First-principles data

According to BEEF-vdW, MgCuZn2O4 (I-42m) has a magnetization M of 0.12 μ_B/atom.

According to PBEsol, Mn3Ge (P6_3/mmc, no. 194) has a magnetization M of 1.10 μ_B/atom. Experimentally, Mn3Ge (D0_22, I4/mmm) has a saturation moment per atom of 0.23 μB (298 K, composition Mn3.4Ge).

According to r2SCAN+rVV10, Pb3SnIn2Fe6 (Imm2, no. 44) (under an applied pressure of 3 GPa) (remark: not the ground state) has a magnetization M of 1.17 μ_B/atom.

At the r2SCAN level, Pr2Zr2O5S2 (I4/mmm) (+3% biaxial strain in the (001) plane) shows a magnetization M of 0.36 μ_B/atom.

At the HSE06 level, C8H32B6CrO2 (P2_1/c, no. 14) (remark: not the ground state; doubtful: the run may have ended in a false, metastable or unconverged electronic or spin state) shows a magnetization M of 0.04 μ_B/atom.

At the r2SCAN level, MnFeCo4Ga2 (R3m) (+1.2% biaxial strain in the (11-20) plane) shows a magnetization M of 1.26 μ_B/atom.

At the mBEEF level, Co5Ti (F-43m, no. 216) (with the lattice vectors of HfCo5) (remark: doubtful) shows a magnetization M of 1.19 μ_B/atom.

At the rev-vdW-DF2 level, RuCoCuAl (P4mm) (+2.25% shear strain between [001] and [110]) shows a magnetization M of 0.37 μ_B/atom.

At the rVV10 level, C6H8Cl6Cu2N4 (P-1) (-0.8% biaxial strain in the (001) plane) (remark: not the ground state) shows a magnetization M of 0.08 μ_B/atom.

At the r2SCAN level, CoPt2Ni8 (C2/m) (-1% biaxial strain in the (010) plane) shows a magnetization M of 0.76 μ_B/atom.

At the r2SCAN level, Ga6Fe5Mn (Immm, no. 71) (remark: not the ground state) shows a magnetization M of 1.33 μ_B/atom.

At the PBEsol level, TiMn2CoO6 (R3, no. 146) shows a magnetization M of 0.42 μ_B/atom.

According to r2SCAN, WNi (Pm-3m, no. 221) (with the lattice vectors of NiMn) has a magnetization M of 0.04 μ_B/atom.

According to PBEsol, AgCo6Ni (P4/mmm, no. 123) (under an applied pressure of 6 GPa) has a magnetization M of 1.32 μ_B/atom.

According to PBEsol, TaMnNi5Rh (Pmmm) (-1.6% uniaxial strain along [010]) has a magnetization M of 0.51 μ_B/atom.

According to r2SCAN+SOC, Heusler GaMnCo2 (Fm-3m, no. 225) has a magnetization M of 1.11 μ_B/atom. In the lab, it shows a saturation moment per atom of 1.012 μB (L21 full Heusler (Cu2MnAl type), magnetometry).

According to r2SCAN, Ir3Pd3PtFe (Pmm2, no. 25) (magnetic configuration: parallel) has a magnetization M of 0.52 μ_B/atom.

At the HSE06 level, Pt2CoCr (P4/mmm, no. 123) shows a magnetization M of 1.50 μ_B/atom.

At the mBEEF level, MoWIr2Co4 (Amm2) shows a magnetization M of 0.44 μ_B/atom.

According to TM, TiKTe2 (R3m, no. 160) has a magnetization M of 0.25 μ_B/atom.

According to PBEsol, 2H-CrCuO2 has a magnetization M of 0.75 μ_B/atom.

At the TM level, Zn4MnSe4Te (I-4) shows a magnetization M of 0.50 μ_B/atom.

At the TASK level, GdSiO (C2/m, no. 12) shows a magnetization M of 0.00 μ_B/atom.

At the r2SCAN level, W3VO8 (Immm, no. 71) shows a magnetization M of 0.07 μ_B/atom.

According to r2SCAN, cubic PuBaO3 has a magnetization M of 0.80 μ_B/atom.

At the PBEsol level, ordered CrZr0.5Ti0.5N2 (C2/m, no. 12) (120° magnetic spiral) shows a magnetization M of 0.00 μ_B/atom.

At the PBE+U level, Co3LaBa2O7 (P1, no. 1) shows a magnetization M of 0.61 μ_B/atom.

According to WC, CaMnF6 (P312) has a magnetization M of 0.38 μ_B/atom.

According to PBEsol, Ni4Co3Fe2 (C2/m, no. 12) has a magnetization M of 1.41 μ_B/atom.

At the TASK level, Ag3Co4Ir (P3m1, no. 156) shows a magnetization M of 1.02 μ_B/atom.

According to TM, AlAu2Mn (Pmmm, no. 47) has a magnetization M of 0.00 μ_B/atom. When AlAu2Mn (L21, Fm-3m) is measured, the saturation moment per atom is 1.05 μB (spontaneous magnetisation at 4.2 or 5 K).

At the vdW-DF level, Ni2MgO5 (Cmcm, no. 63) (FM ordering) shows a magnetization M of 0.37 μ_B/atom.